Compound, Space group, System, Theory, Remark, Result, measured
AlTaO4, "P-42_1m, no. 113", -, GGA-PBEsol, -, calculated band gap 3.44 eV, -
zinc-blende Si0.5Ge0.5, -, biaxially strained by +1.6% in the (110) plane, Tersoff (force field), -, frequency of the lowest Γ-point optical mode (negative values denote imaginary frequencies) 428.0 cm-1, -
ordered Hf0.5Zr0.5N, "P4/mmm, no. 123", "+1.6% equibiaxial strain in (001), other strain components zero", GGA-PBEsol, without LO-TO splitting, highest optical phonon frequency at Γ 521 cm-1, -
TiSi5C6, "P3m1, no. 156", -, LDA, -, calculated minimum direct band gap 1.435 eV, -
ordered Si1.5Ge0.5C, "Cm, no. 8", under 6 GPa pressure, GGA-PBEsol, -, cell parameter a 16.81 angstrom; lattice parameter b 2.866 angstrom; c lattice constant 6.623 angstrom; volumetric mass density 3.998 g/cc; average nearest-neighbor distance 1.888 angstrom; shortest Si–neighbor distance in the first coordination shell 1.819 angstrom, -
W2MoVS8, "Pmm2, no. 25", biaxially strained by -2% in the (010) plane, PBE+D3(BJ), -, "DOS within ~0.4 eV of E_F 0.244 states/eV per atom; strain energy 12.77 meV/atom; average in-plane normal stress (+ tensile, − compressive) -6.007 GPa", -
Cd5Se4Te, Imm2, -, HSE, -, calculated minimum direct band gap 1.313 eV, "CdSe0.8Te0.2 (alloy, P63mc): band gap 1.56 eV (film, optical absorption)"
MnNiVO4, "Cmcm, no. 63", -, r²SCAN, -, magnetic moment 0.57 μB per atom, -
Zr2PtZn, "P4mm, no. 99", -, LDA, doubtful: it includes the strain energy of another functional's geometry, ΔE_f -0.53 eV per atom, -
Pb2SnTiO6, "Fm-3m, no. 225", "-2.25% equibiaxial strain in (001), other strain components zero", GGA-PBEsol, -, "orientationally averaged effective hole mass (harmonic average) 0.471 m0; strain energy 18.54 meV/atom; average in-plane normal stress (+ tensile, − compressive) -10.79 GPa", -
ScBCO, -, atomically thin sheet, GGA-PBE, -, effective mass of electrons 1.07 m0, -
eta-AuSn4, "Ccce, no. 68", biaxially strained by -0.5% in the (001) plane, MACE-MPA-0 (machine-learned potential), -, volume 26.1 Å3/atom, unstrained AuSn4 (Aea2): volume 24.84 Å³/atom (diffraction)